With PET-OMat-S (machine-learned potential), we obtain for WMo6 (space group C2/m, monoclinic) a shear modulus (Hill average) of 115.9 GPa and a Young's modulus (Hill average) of 301.8 GPa.
Calculations on RbNaF2 (space group P4/mmm, tetragonal) with PET-MAD-S 1.6 (machine-learned potential) yield a bulk modulus of 36 GPa.
Calculations on Ta2Nb2Mo2C3(001) surface (space group C2/m, monoclinic) (t_film = 7.0 Å) with PBEsol yield a density of states within about 0.2 eV of the Fermi level of 0.818 states/eV per atom.
Calculations on the (110) surface of CeS (space group Fm-3m) (9.9 Å film) with revPBE yield a density of states within about 0.2 eV of the Fermi level of 3.025 states/eV per atom.
Calculations on neutral V(S) in ZrSSe (space group P3m1, trigonal) (27-atom cell, chemical potentials of the pure elements) with PBE+D3(BJ) yield a defect formation energy of 3.61 eV.
Calculations on Ru2PtNi(110) surface (space group P4mm, tetragonal) (t_film = 5.7 Å) with WC yield a work function of 5.13 eV.
Calculations on neutral V(Ge) (next to 2 Ge and 2 Si) in Ge3Si (space group P-1, triclinic) (32-atom host supercell) with GFN1-xTB (tight binding) yield a theoretical gap between filled and empty levels of 0.000 eV.
With PBE, we obtain for neutral V(Mg) in MgZnO2 (space group R-3m, rhombohedral) (28-atom host supercell) a net spin moment of the cell of 1.998 μB and a largest spin moment on one atom of 0.171 μB.
Calculations on Pb(In) in Na3AgIn2 (space group Fd-3m, cubic) (substitution level 1/8) with AM05 yield a density of states within about 0.4 eV of the Fermi level of 0.346 states/eV per atom.
With PBEsol, we obtain for Cd3ZnTeS3 (space group R3m, rhombohedral) an energy of formation of -0.55 eV per atom.
With PBE, we obtain for HfWO4 (space group P21, monoclinic) a lattice constant a of 5.079 Å, a lattice constant b of 5.042 Å, a lattice constant c of 5.328 Å, a density of 10.62 g/cm³, a mean distance to the nearest neighbour of 2.069 Å and a β of the conventional cell of 102.2 °.
Experimentally, bulk TlCl (CsCl structure, Pm-3m) has a smallest direct gap of 3.41 eV (4.2 K, X6+ to X6-). With PBE0@PBE, we obtain for TlCl(001) surface (space group Fm-3m, cubic) (t_film = 6.5 Å) a theoretical smallest direct gap of 5.049 eV.
With LDA, we obtain for RhAl3(110) surface (space group P4/mmm, tetragonal) (t_film = 10.1 Å) (remark: doubtful: it includes the strain energy of another functional's geometry) a surface energy of 1.72 J/m².
With PBEsol, we obtain for CuSn4(110) surface (space group Ccce, orthorhombic) (t_film = 5.5 Å) (remark: doubtful) a density of states within about 0.2 eV of the Fermi level of 0.420 states/eV per atom.
Calculations on TaWO4(010) surface (space group Cmmm, orthorhombic) (t_film = 7.1 Å) with PBEsol (remark: doubtful: it includes the strain energy of another functional's geometry) yield a surface energy of 1.38 J/m².
With PBEsol, we obtain for neutral V(Br) in KSn2AsBr2 (space group P-6m2, hexagonal) (24-atom host supercell) (remark: doubtful: the moment doesn't fit the electron count, so bands are partly filled on this k-mesh) a net spin moment of the cell of 0.555 μB and a largest spin moment on one atom of 0.048 μB.
Calculations on YScN2(110) surface (space group P4/mmm, tetragonal) (t_film = 7.0 Å) with HSE06 yield an ionization potential of 3.66 eV.
Calculations on neutral V(Rb) in rock-salt RbBr (32-atom host supercell) with r²SCAN (remark: doubtful) yield a net spin moment of the cell of 0.998 μB.
Experiment gives Mn3Sn (P63/mmc) an ordered moment of 3 μB (for Mn, by neutron diffraction). With PBEsol, we obtain for Mn3Sn (space group P63/mmc, hexagonal) a density of states within about 0.4 eV of the Fermi level of 1.087 states/eV per atom, a spin polarisation near the Fermi level of 29.29 % and a largest spin moment on one atom of 1.603 μB.
With PBE, we obtain for the (001) surface of orthorhombic PtSi (space group Pnma) (9.0 Å film) a mean distance to the nearest neighbour of 2.414 Å, a distance between the film's outermost nuclei of 8.046 Å and a shortest distance between two atoms of 2.381 Å.
Calculations on Sn2SiGe3 (space group P3m1, trigonal) with PET-OMat-S (machine-learned potential) yield a volume of 27.2 Å³ per atom.
With PBE, we obtain for HfTiSSe3 (space group Pm, monoclinic) (remark: doubtful: it includes the strain energy of another functional's geometry) an energy of formation of -1.28 eV per atom.
In the lab, undoped Li2ZnSnSe4 (monoclinic, Pc) shows a band gap of 2.0 eV. With r²SCAN, we obtain for Bi(Zn) in Li2ZnSnSe4 (space group I-4, tetragonal) (substitution level 1/4) a theoretical widest gap near the Fermi level of 1.251 eV and a theoretical gap between filled and empty levels of 0.000 eV.
With PBE, we obtain for tetragonal PbWO4(001) surface (t_film = 6.1 Å) an ionization potential of 7.35 eV.
Calculations on Sn(Al) in Mg2AlIn (space group P2/m, monoclinic) (substitution level 1/8) with LDA yield a density of states within about 0.4 eV of the Fermi level of 0.415 states/eV per atom.
Calculations on neutral In(Al) in InAlPSb (space group R3m, rhombohedral) (28-atom host supercell) with LDA yield a density of states within about 0.4 eV of the Fermi level of 0.102 states/eV per atom.
In the lab, NaBr (Fm-3m) shows a surface energy of 0.178 J/m² ((001) face, extrapolated to 0 K, cleavage or contact angle). Calculations on rock-salt NaBr(110) surface (space group Fm-3m, cubic) (t_film = 8.4 Å) with r²SCAN (remark: doubtful: it includes the strain energy of another functional's geometry) yield a surface energy of 0.32 J/m².
Calculations on a 2D form of AuBr (space group P42/ncm, tetragonal) (4L) with rev-vdW-DF2 yield a mean electron mass of 0.61 electron masses.
Calculations on a neutral Nb vacancy in TaNbCN (space group R3m) (28-atom cell) with PBEsol yield a density of states within about 0.4 eV of the Fermi level of 0.307 states/eV per atom.
With PBEsol, we obtain for AuCuSb2 (space group P-3m1, trigonal) a volume of 20.9 Å³ per atom.
With r²SCAN, we obtain for ZnIn2Te2Se2 (space group Fmm2, orthorhombic) a mean distance from Te to its 3 nearest neighbours of 2.748 Å.
Calculations on neutral V(S) in PbSnSTe (space group R3m, rhombohedral) (28-atom cell, chemical potentials of the pure elements) with r²SCAN+rVV10 yield a defect formation energy of 2.38 eV.